Computed values

tetragonal TlSe, (101) slab, d_slab = 10.8 Å; GGA-PBE; valence band maximum below the vacuum level 4.87 eV
β-PtI₂, (001) slab, d_slab = 10.0 Å; HSE06@PBE; valence band maximum below the vacuum level 6.30 eV
CuAgCl₂ (space group P3m1, trigonal), (112̄0) slab, d_slab = 5.9 Å; GGA-PBEsol; valence band maximum below the vacuum level 5.64 eV
3R-MoSSe (space group R3m), sheet, 2 layers; PBE+D2 (remark: doubtful); valence band maximum below the vacuum level 5.77 eV
3C-AlN, (110) slab, d_slab = 6.2 Å; GGA-PBEsol; valence band maximum below the vacuum level 5.81 eV; vs measured: AlN (P63mc): ionisation energy = 9.5 eV (air-exposed epitaxial film, unchanged after sputter and anneal, synchrotron ARUPS)
high-temperature clinoenstatite (MgSiO3) (space group C2/c), (001) surface, 4.9 Å film; LDA; valence band maximum below the vacuum level 6.05 eV
WO₂Cl₂ (space group Pmc2₁, orthorhombic), 2D slab, thickness 1 layer; HSE06@PBE; valence band maximum below the vacuum level 9.00 eV
PbO (space group P4/nmm, tetragonal), 2D slab, 3-layer slab; r2SCAN+rVV10; valence band maximum below the vacuum level 4.40 eV
ordered ZnS₀.₅Se₀.₅ (space group Cm, monoclinic), (010) slab, d_slab = 5.8 Å; GGA-PBEsol; valence band maximum below the vacuum level 5.82 eV
ordered Sn₀.₂₅Si₀.₇₅ (space group Fmm2, orthorhombic), (010) slab, H-passivated thin film, t = 14.5 Å; HSE06@PBE; valence band maximum below the vacuum level 4.65 eV
HfSiC₂ (space group R3m, rhombohedral), (112̄0) slab, d_slab = 6.6 Å; GGA-PBE; valence band maximum below the vacuum level 3.79 eV
beta-NaFeO2-type MgSiN₂, (010) slab, d_slab = 6.5 Å; GGA-PBE; valence band maximum below the vacuum level 5.40 eV
AlGaS₃ (space group C2/m, monoclinic), (010) slab, d_slab = 5.4 Å; HSE06@PBE (remark: doubtful: the cells may differ in a second way, such as a distortion that only some of them made, so their differences needn't come from the stated change); valence band maximum below the vacuum level 6.75 eV
ordered In₀.₅Ga₀.₅N (space group Cm, monoclinic), (010) slab, d_slab = 5.1 Å; r²SCAN; valence band maximum below the vacuum level 5.52 eV
YInN2 (space group I41/amd), (001) surface, 11.6 Å film; LDA; valence band maximum below the vacuum level 4.10 eV
AgInTe2 (space group I-42d), (110) surface, 9.3 Å film; GGA-PBEsol; valence band maximum below the vacuum level 5.21 eV
Bi₂Te₂S (space group R3̄m, rhombohedral), 2D slab, 3-layer slab; HSE06@PBE; valence band maximum below the vacuum level 5.15 eV
Zn5S3Se2 (space group R3m), (11-20) surface, 7.9 Å film; GGA-PBE; valence band maximum below the vacuum level 6.02 eV
ScN, (001) film, about 9 Å thick, with Y for the outermost Sc; GGA-PBE; valence band maximum below the vacuum level 2.22 eV
wurtzite InAs (space group P63mc), (11-20) surface, 6.4 Å film; LDA; valence band maximum below the vacuum level 5.35 eV; vs measured: InAs (F-43m): ionisation energy = 5.3 eV (photoemission threshold)
Sc₂GaN₃ (space group P3̄m1, trigonal), (101̄0) slab, d_slab = 8.2 Å; GGA-PBEsol; valence band maximum below the vacuum level 4.30 eV
Janus SnSSe (space group P3m1), sheet, 1 layer; LDA (remark: doubtful); valence band maximum below the vacuum level 6.54 eV
AlBN2 (space group R3m), (11-20) surface, 5.7 Å film; r²SCAN; valence band maximum below the vacuum level 5.50 eV
CuPt-ordered Ga₀.₅Al₀.₅As, (112̄0) slab, d_slab = 4.1 Å; GGA-PBE; valence band maximum below the vacuum level 5.44 eV
Ti₂ThO₆ (space group C2/m, monoclinic), (010) slab, d_slab = 7.6 Å; HSE06; valence band maximum below the vacuum level 7.42 eV
GeSe₂ (space group I4̄2d, tetragonal), (110) slab, d_slab = 8.6 Å; LDA; valence band maximum below the vacuum level 6.08 eV
CoBr2, sheet; MS2; valence band maximum below the vacuum level 6.49 eV
ordered In₀.₅Ga₀.₅Sb (space group P3m1, trigonal), (112̄0) slab, d_slab = 4.5 Å; LDA; valence band maximum below the vacuum level 5.11 eV
ordered Mg₀.₅Zn₀.₅O (space group R3m, rhombohedral), (112̄0) slab, d_slab = 4.9 Å; LDA; valence band maximum below the vacuum level 5.76 eV
wurtzite CdS (space group P6₃mc, hexagonal), (112̄0) slab, d_slab = 6.2 Å; GGA-PBEsol; valence band maximum below the vacuum level 6.09 eV; vs measured: CdS (P63mc): ionisation energy = 7.26 eV (photoemission)
beta-Si3N4 (space group P63/m), (0001) surface, 7.3 Å film; r2SCAN+D4; valence band maximum below the vacuum level 5.95 eV
Ge₂N₂O, (110) thin film, ~9 Å thick, outermost N replaced by Sb; PBE+D3(BJ); valence band maximum below the vacuum level 4.81 eV